| Compound | Space group | System | Method | Remark | Maximum zone-center phonon frequency (no LO-TO splitting) [cm⁻¹] | lab value |
|---|---|---|---|---|---|---|
| Pb4S2SeTe | I-4m2 | - | MACE-MPA-0 (machine-learned potential) | without LO-TO splitting | 185 | - |
| Ba2InPO6 | P4/mmm | - | PET-OMAD-S (machine-learned potential) | without LO-TO splitting | 1033 | - |
| CuSnO2 | P4mm | - | DFT-LDA | without LO-TO splitting | 560 | - |
| InCl3 | - | sheet | PET-MAD-S 1.6 (machine-learned potential) | without LO-TO splitting | 288 | - |
| IrSi | Pm-3m | - | SCAN | without LO-TO splitting | 218 | - |
| NbMo | Cmmm | - | GGA-PBEsol | without LO-TO splitting | 249 | - |
| HfNiSi | F-43m | +2.25% uniaxial strain along [001] | PET-OMat-S (machine-learned potential) | without LO-TO splitting | 310 | - |
| Li4NH | I4_1/a | +2% biaxial strain parallel to (100) | GGA-PBEsol | without LO-TO splitting | 902 | unstrained Li4NH (I41/a): highest zone-centre phonon 775 cm⁻¹ (powder, Raman spectroscopy) |
| BN | - | sheet | r2SCAN+D3(BJ) | without LO-TO splitting | 1365 | - |
| Al4NP3 | R3m | - | GGA-PBE | without LO-TO splitting | 668 | - |
| wurtzite SiGe | - | uniaxially strained by -2.4% along [0001] | DFT-LDA | without LO-TO splitting | 426 | Si0.5Ge0.5 (diamond-type random alloy, Fd-3m): highest zone-centre phonon 490 cm⁻¹ (film, 300 K, Raman scattering) |
| Ga2AlAs3 | Imm2 | uniaxially strained by +1.6% along [010] | GGA-PBE | without LO-TO splitting | 340 | - |
| Sb2S3 | - | two-dimensional crystal | GGA-PBEsol | without LO-TO splitting | 289 | - |
| TiSi | Cmmm | +3% biaxial strain parallel to (001) | PET-OMAD-S (machine-learned potential) | without LO-TO splitting | 359 | - |
| ZrTiCo2Bi2 | P-4m2 | - | DFT-LDA | without LO-TO splitting | 254 | - |
| NaSnSb | P4/nmm | - | PET-OMat-S (machine-learned potential) | without LO-TO splitting | 162 | - |
| Ge5Si3 | P3m1 | uniaxially strained by +1.2% along [1-100] | GGA-PBEsol | without LO-TO splitting | 469 | - |
| MgVO3 | Pm-3m | - | CHGNet 0.3.0 (machine-learned potential) | without LO-TO splitting | 600 | - |
| LiTi2N3 | Cmcm | - | GGA-PBEsol | without LO-TO splitting | 790 | - |
| HfZrN2 | C2/m | - | PET-OMat-S (machine-learned potential) | without LO-TO splitting | 498 | - |
| GeO | - | two-dimensional crystal, in the NiO lattice | SevenNet-0 (machine-learned potential) | without LO-TO splitting | 459 | - |
| HgS | P6_3mc | - | SevenNet-l3i5+D3(BJ) (machine-learned potential) | without LO-TO splitting | 290 | HgS (cinnabar, P3121): highest zone-centre phonon 347.6 cm⁻¹ (powder, Raman spectroscopy) |
| GeS | - | sheet, -1.5% biaxial strain in its plane | MACE-MPA-0 (machine-learned potential) | without LO-TO splitting | 301 | - |
| L10 PtZn | - | +2% biaxial strain parallel to (001) | DFT-LDA | without LO-TO splitting | 207 | - |